{"compound": "β-lead dioxide", "method": "GGA-PBEsol", "remark": "without LO-TO splitting", "highest-frequency Γ mode without LO–TO splitting [1/cm]": 615, "experimental value": "highest zone-centre phonon = 653 cm⁻¹ (Raman)"}
{"compound": "trigonal NaRbTeCl6", "space_group": "P312, trigonal", "system": "-1.2% uniaxial strain along [1-100]", "method": "GGA-PBEsol", "remark": "without LO-TO splitting", "highest-frequency Γ mode without LO–TO splitting [1/cm]": 276}
{"compound": "tetragonal RhZr2Mg", "space_group": "P4mm, tetragonal", "system": "at 6 GPa", "method": "r2SCAN meta-GGA", "remark": "without LO-TO splitting", "highest-frequency Γ mode without LO–TO splitting [1/cm]": 311}
{"compound": "orthorhombic Hg2Mn2MgTe5", "space_group": "Imm2, orthorhombic", "system": "on the lattice of MgCd2Hg2Te5", "method": "MACE-MPA-0 (machine-learned potential)", "remark": "without LO-TO splitting", "highest-frequency Γ mode without LO–TO splitting [1/cm]": 230}
{"compound": "Cu4LiI5", "space_group": "R-3m", "method": "GGA-PBEsol", "remark": "without LO-TO splitting", "highest-frequency Γ mode without LO–TO splitting [1/cm]": 280}
{"compound": "α-Si3N4", "space_group": "P31c", "system": "+4.5% biaxial strain in the (11-20) plane", "method": "GGA-PBEsol", "remark": "without LO-TO splitting", "highest-frequency Γ mode without LO–TO splitting [1/cm]": 959, "experimental value": "unstrained Si3N4 (P31c): highest zone-centre phonon = 1034 cm⁻¹ (powder, Raman spectroscopy at room temperature)"}
{"compound": "tetragonal Hg3La2Sr", "space_group": "P4/mmm, tetragonal", "system": "+3% shear strain between [100] and [001]", "method": "r2SCAN meta-GGA", "remark": "without LO-TO splitting", "highest-frequency Γ mode without LO–TO splitting [1/cm]": 106}
{"compound": "δ-gallium oxide", "system": "at 3 GPa", "method": "r2SCAN meta-GGA", "remark": "without LO-TO splitting", "highest-frequency Γ mode without LO–TO splitting [1/cm]": 737, "experimental value": "Ga2O3 (C2/m): highest zone-centre phonon = 767 cm⁻¹ (at room temperature, by Raman scattering, on a single crystal)"}